First-principles data

| Compound | Space group | System | Functional | Remark | Result | observed |
|---|---|---|---|---|---|---|
| SnPt3S2Se6 | - | sheet, -0.8% uniaxial strain along a shortest lattice vector | PBE | - | length of lattice vector a 3.698 Å; length of lattice vector b 12.90 Å; nearest-neighbor distance averaged over all atoms 2.489 Å; z_max − z_min of the atomic positions 3.113 Å; min. Se–1NN distance 2.524 Å; maximum first-shell bond length around selenium 2.729 Å | - |
| Ba2PSbS6 | #225 | - | revPBE+D3(BJ) | - | density of states N(E) averaged over approximately E_F ± 0.2 eV 0.456 states/eV per atom | - |
| Mg3Sb2 | P-3m1 | on the lattice of Mg3Bi2 | PBEsol+SOC | - | elastic stiffness coefficient c44 9.16 GPa; ν_H 0.357; longitudinal sound velocity v_l (polycrystalline) 3.473 km/s; transverse elastic wave velocity in the polycrystal 1.639 km/s; elastic-constant Debye temperature T_D 181.5 K | unstrained Mg3Sb2 (P-3m1): longitudinal speed of sound 3.794 km/s (polycrystal, resonant ultrasound spectroscopy), transverse speed of sound 1.98 km/s, Debye temperature 241 K (single crystal, calorimetric, T^3 term of low-temperature heat capacity) |
| CrPdO3 | #15 | - | PBE+U | - | length of lattice vector a 5.805 Å; length of lattice vector b 9.370 Å; c-axis length 12.80 Å; β angle of the conventional unit cell 101.5 deg | - |
| Ti2WSe6 | #12 | - | GFN1-xTB (tight binding) | doubtful: it relaxed to a cell whose proportions differ from the given one's by over 8% | lowest optical-branch frequency at the BZ center (negative for an imaginary mode) -54.46 cm-1 | - |
| Mg2PBr | #156 | - | GW (G0W0@PBE) | - | theoretical energy gap 2.9 eV | - |
| BiNbLi2O6 | #146 | +3.6% biaxial strain in the (0001) plane | HSE06@PBE | - | theoretical E_g (direct) 1.416 eV | - |
| AlYN2 | #123 | - | PBE | - | hole effective mass m_h* harmonically averaged over directions 0.235 m₀ | - |
| NbTa2C3 | #164 | - | LDA | - | density of states N(E) averaged over approximately E_F ± 0.2 eV 0.315 states/eV per atom | - |
| FeMn3La4Si4 | #121 | - | PBE | - | density of states N(E) averaged over approximately E_F ± 0.4 eV 0.945 states/eV per atom; spin polarization near the Fermi level -40.72 %; maximum local spin moment 1.776 μB | - |
| TiHfN | #31 | +3.6% uniaxial strain along [010] | PBE | - | maximum first-shell bond length around hafnium 2.269 Å; average lateral strain -1.318 % | - |
| NbCaAsO6 | #149 | - | PBE | - | electron band mass 0.65 m₀ | - |